Calculated properties

CdCuO₂ [R3m], +1% strain applied along the [0001] axis by optB86b-vdW -> magnetic moment per atom 0.00 μB/atom
L12 Pt₃Zn [Pm3̄m] by r2SCAN+rVV10 -> DOS near EF (about ±0.2 eV) 0.810 states/eV per atom, ⟨vF⟩ 4.727 10⁵ m/s
SnCdSe₂ [R3m] by LDA -> calculated smallest valence-to-conduction band gap at the same k-point 0.673 eV
TaMoS₄ [P6̄m2], (0001) in-plane biaxial strain of +2% by LDA -> DOS near EF (about ±0.2 eV) 0.408 states/eV per atom
CLYC (cesium lithium yttrium chloride), uniaxial [110] strain of +2%, laterally clamped by GGA-PBEsol -> calculated energy band gap 4.83 eV; vs measured: unstrained Cs2LiYCl6 (Fm-3m): band gap = 7.5 eV (estimate from optical spectroscopy)
TiTa₇Al₂C₆ [P3m1], (0001) in-plane biaxial strain of -1% by PET-OMAD-S (machine-learned potential) -> total energy per atom referenced to zero strain 3.200 meV/atom, mean biaxial stress (tension positive) -4.175 GPa
ordered Si₀.₅Ge₂.₅N₄ [Pm], -0.5% strain applied along the [010] axis by LDA -> calculated smallest valence-to-conduction band gap at the same k-point 2.616 eV
lanthanum oxyselenide [P3̄m1], (101̄0) in-plane biaxial strain of -0.5% by r²SCAN -> calculated smallest valence-to-conduction band gap at the same k-point 2.938 eV